1. BiSbSe₂Te (P2₁/m): TM calculated direct gap E_g,dir 0.707 eV [experiment: BiSbSe2Te (tetradymite solid solution, R-3m): band gap = 0.3 eV (77 K, scanning tunneling spectroscopy)]
2. Mg2CdHgSe4 (P3m1), (11-20) surface, 6.4 Å film: HSEsol calculated direct gap E_g,dir 2.631 eV
3. Ba2AuO2Br (R-3m), (11-20) surface, 4.3 Å film: DFT-HSE06 calculated direct gap E_g,dir 3.254 eV
4. AlNaSe₂ (C2/m): TM calculated direct gap E_g,dir 2.859 eV
5. RbNa2Bi (Pmmn): HISS calculated direct gap E_g,dir 0.482 eV
6. Zr₂Lu₂O₇ (110) (C2/m), 10.9 Å thick film: r2SCAN+D3(BJ)-ATM calculated direct gap E_g,dir 4.018 eV
7. AuBa₂P (110) (Fm3̄m), 8.3 Å thick film: DFT-PBEsol calculated direct gap E_g,dir 0.317 eV
8. BiSbTe3 (R3m), sheet, 2 layers: rev-vdW-DF2 calculated direct gap E_g,dir 0.485 eV
9. Ga6PAs5 (C2), (100) surface, 17.9 Å film: MS0 calculated direct gap E_g,dir 1.169 eV
10. Sr2CN2F2 (P-3m1): DFT-HSE06 calculated direct gap E_g,dir 4.974 eV
11. SrGa2Si2 (P-3m1), (11-20) surface, 8.4 Å film: DFT-HSE06 calculated direct gap E_g,dir 0.659 eV
12. AcCsSSe (R3m): DFT-HSE06 calculated direct gap E_g,dir 3.710 eV
13. RhLiRb₂H₆ (112̄0) (P3̄m1), 11.8 Å thick film: HISS calculated direct gap E_g,dir 4.407 eV
14. Cu₂GeS₂Se (Imm2): HISS (remark: doubtful) calculated direct gap E_g,dir 1.098 eV
15. ordered Mg₀.₂Cd₀.₈Se₀.₂Te₀.₈ (Cm): DFT-HSE06 calculated direct gap E_g,dir 1.704 eV
16. ordered Hf₀.₆Zr₀.₄S₀.₈Se₁.₂ (Cm), nanosheet, number of layers: 1: rVV10 calculated direct gap E_g,dir 0.700 eV
17. Ca3W2N6, (101) film, about 8 Å thick (on the ordered crystal's own axes), with P for the outermost N: HISS calculated direct gap E_g,dir 1.569 eV
18. LaK₃Br₆ (112̄0) (R3̄), 12.4 Å thick film: DFT-r2SCAN calculated direct gap E_g,dir 3.444 eV
19. AuBa₂N (112̄0) (R3m), 4.0 Å thick film: DFT-HSE06 calculated direct gap E_g,dir 1.749 eV
20. LaHBr₂ (P6₃/mmc), nanosheet, 3 layers thick: DFT (LDA) calculated direct gap E_g,dir 3.684 eV
21. Cs₂SiH₆ (112̄0) (P3̄m1), 11.5 Å thick film: DFT-HSE06 calculated direct gap E_g,dir 2.812 eV
22. ordered InP₀.₅As₀.₅ (100) (Pca2₁), 7.3 Å thick film: r2SCAN+SOC calculated direct gap E_g,dir 1.570 eV
23. KAs (001) (P2₁2₁2₁), 5.8 Å thick film: r2SCAN+D3(BJ) calculated direct gap E_g,dir 1.236 eV
24. TlCs₂Sb (100) (Imm2), 11.5 Å thick film: DFT-HSE06 calculated direct gap E_g,dir 0.587 eV